Simulation summary

DFT-PBEsol predicts that Hf2NiCu (space group Amm2, no. 38) has a V/N of 16 Å^3/atom. EAM (force field) gives WMo2 (space group Fmmm, no. 69) (biaxial ε∥ = +0.75%, (001) plane) a V/N of 16 Å^3/atom. PET-OMat-S (machine-learned potential) gives ScF3 (space group R-3c) a V/N of 17 Å^3/atom. In the lab, ScF3 (Pm-3m) shows a volume of 16.15 Å³/atom (300 K, diffraction). MACE-MPA-0 (machine-learned potential) predicts that MgCdZn2S4 (space group P3m1, no. 156) (-1.5% [0001] uniaxial strain) has a V/N of 22 Å^3/atom. MACE-MPA-0 (machine-learned potential) predicts that Ba2HgGa2O6 (space group R-3m, no. 166) has a V/N of 18 Å^3/atom. PET-MAD-S 1.6 (machine-learned potential) predicts that Ba3Sn2 (space group P43212) (+0.5% uniaxial strain along [001]) has a V/N of 40 Å^3/atom. DFT-PBEsol gives ZrNb7N8 (space group Cmmm, no. 65) a V/N of 11 Å^3/atom. DFT-PBE gives CsSb2Se6 (space group Fd-3m, no. 227) a V/N of 35 Å^3/atom. MACE-MPA-0 (machine-learned potential) predicts that Ba2YbRuO6 (space group Fm-3m, no. 225) has a V/N of 15 Å^3/atom. SevenNet-l3i5 (machine-learned potential) predicts that PbCaFe2O6 (space group P4/mmm, no. 123) has a V/N of 12 Å^3/atom. DFT-r2SCAN predicts that copper thiochromite (CuCr2S4) (space group Fd-3m, no. 227) (P = 1.5 GPa) has a V/N of 17 Å^3/atom. Experiment gives CuCr2S4 (Fd-3m) at ambient pressure a volume of 16.88 Å³/atom (diffraction). DFT (LDA) predicts that In2NSb (space group P3m1, no. 156) has a V/N of 23 Å^3/atom. PET-OMAD-S (machine-learned potential) predicts that Y2ScInN4 (space group P4mm) has a V/N of 13 Å^3/atom. rev-vdW-DF2 gives SrSn3O4 (space group Cm, no. 8) a V/N of 18 Å^3/atom. MACE-MPA-0 (machine-learned potential) gives TaW6N7 (space group R-3) a V/N of 11 Å^3/atom. PET-OMat-S (machine-learned potential) gives NaSb (space group P2_1/c, no. 14) a V/N of 31 Å^3/atom. Measurements on NaSb (P21/c) find a volume of 29.80 Å³/atom (diffraction). PW91 predicts that Sn4SiGe3 (space group Cm) (-3% biaxial strain in the (001) plane) has a V/N of 28 Å^3/atom. DFT-r2SCAN gives silica (SiO2) (space group C222_1, no. 20) (biaxial ε∥ = +1%, (001) plane) a V/N of 15 Å^3/atom. In experiments on unstrained SiO2 (C2221), the volume is 15.08 Å³/atom (diffraction). DFT-PBEsol gives Sc6NiTe2 (space group P-62m, no. 189) (-0.8% [11-20] uniaxial strain) a V/N of 21 Å^3/atom. DFT-PBE predicts that GeSi2 (space group P-3m1, no. 164) (biaxial ε∥ = +2%, (0001) plane) has a V/N of 22 Å^3/atom. DFT-PBE gives fresnoite (Ba2TiSi2O8) a V/N of 15 Å^3/atom. In the lab, it shows a volume of 14.54 Å³/atom (diffraction). DFT-PBEsol gives tetragonal dimolybdenum nitride a V/N of 12 Å^3/atom. As measured, Mo2N (I41/amd) has a volume of 11.76 Å³/atom (diffraction). DFT-PBEsol gives Co2NiAgAl4 (space group Pmmm, no. 47) (-0.5% [100] uniaxial strain) a V/N of 13 Å^3/atom. DFT-PBEsol predicts that Zr4WSi5 (space group R-3m, no. 166) (P = 2 GPa) has a V/N of 18 Å^3/atom. DFT-r2SCAN predicts that SnSi3Ge4 (space group Cm, no. 8) has a V/N of 23 Å^3/atom. DFT-PBE gives CoNiSi4 (space group P4/mmm) a V/N of 13 Å^3/atom. DFT-PBE predicts that Sr2Zr2OSe5 (space group Amm2, no. 38) has a V/N of 27 Å^3/atom. EAM (force field) gives hcp Fe (space group P63/mmc) a V/N of 12 Å^3/atom. When Fe (Im-3m) is measured, the volume is 11.73 Å³/atom (diffraction). DFT-r2SCAN gives Sn5Ge11 (space group P3m1, no. 156) (P = 2 GPa) a V/N of 26 Å^3/atom. r²SCAN+rVV10 predicts that MgSnS2 (space group P4/nmm, no. 129) (P = 6 GPa) has a V/N of 21 Å^3/atom. DFT-PBEsol gives BeZn2Se3 (space group Immm, no. 71) a V/N of 17 Å^3/atom. DFT-PBEsol gives KMgNiO6I (space group P312, no. 149) (biaxial ε∥ = +1.2%, (0001) plane) a V/N of 15 Å^3/atom.